Computed values

Crystal, Symmetry, Theory, Volume [Å³ per atom], expt.
SiC, Pnnm, LDA, 11, SiC (R3m): volume 10.36 Å³/atom (diffraction)
GeAs2STe3, R3m, rev-vdW-DF2, 27, -